Simulation summary

At the DFT (r2SCAN) level, orthorhombic Ba₂GdInSe₅ (Cmc2₁) shows a lattice constant a of 4.308 Å, a lattice constant b of 19.059 Å and a lattice constant c of 13.442 Å. In experiments on it, a = 4.269, b = 18.79, c = 13.269 Å (153 K, diffraction, on the paper's own axes).